Calculated properties

[r2SCAN+rVV10] orthorhombic C2H14N6O6P2Zn [Fdd2]: single-crystal elastic constant C11 = 30.9 GPa, single-crystal elastic constant C12 = 27.1 GPa, single-crystal elastic constant C13 = 27.0 GPa, single-crystal elastic constant C22 = 43.3 GPa, single-crystal elastic constant C23 = 26.9 GPa, single-crystal elastic constant C33 = 53.2 GPa
[r2SCAN] orthorhombic Au3Cu2Pd3 [Immm]: single-crystal elastic constant C11 = 218 GPa, single-crystal elastic constant C12 = 141 GPa, single-crystal elastic constant C13 = 158 GPa, single-crystal elastic constant C22 = 218 GPa, single-crystal elastic constant C23 = 143 GPa, single-crystal elastic constant C33 = 196 GPa
[r2SCAN+rVV10] PbFCl-type BaFI: single-crystal elastic constant C11 = 63.9 GPa, single-crystal elastic constant C12 = 26.0 GPa, single-crystal elastic constant C13 = 27.8 GPa, single-crystal elastic constant C33 = 37.1 GPa, single-crystal elastic constant C44 = 23.0 GPa, single-crystal elastic constant C66 = 27.1 GPa; vs observed: C11 = 55.8 GPa (sound velocities), C33 = 31.9 GPa (sound velocities), C44 = 19.2 GPa (sound velocities), C66 = 24.3 GPa (sound velocities)
[r2SCAN] hexagonal AsBiHf4P2 [P-6m2]: single-crystal elastic constant C11 = 203 GPa, single-crystal elastic constant C12 = 85.3 GPa, single-crystal elastic constant C13 = 97.7 GPa, single-crystal elastic constant C33 = 226 GPa, single-crystal elastic constant C44 = 117 GPa
[r2SCAN] monoclinic Al3IrSc6 [P21/m]: single-crystal elastic constant C46 = 14.1 GPa
[r2SCAN] triclinic Bi6O18Ti3W [P1]: single-crystal elastic constant C45 = 0.3 GPa, single-crystal elastic constant C46 = -0.7 GPa, single-crystal elastic constant C56 = -4.6 GPa
[r2SCAN] orthorhombic Pd5Se [Cmmm]: single-crystal elastic constant C11 = 236 GPa, single-crystal elastic constant C12 = 154 GPa, single-crystal elastic constant C13 = 96.8 GPa, single-crystal elastic constant C22 = 192 GPa, single-crystal elastic constant C23 = 148 GPa, single-crystal elastic constant C33 = 232 GPa
[r2SCAN] tetragonal GeO5Sr3 [I4cm]: single-crystal elastic constant C11 = 139 GPa, single-crystal elastic constant C12 = 41.5 GPa, single-crystal elastic constant C13 = 60.8 GPa, single-crystal elastic constant C33 = 138 GPa, single-crystal elastic constant C44 = 65.8 GPa, single-crystal elastic constant C66 = 48.1 GPa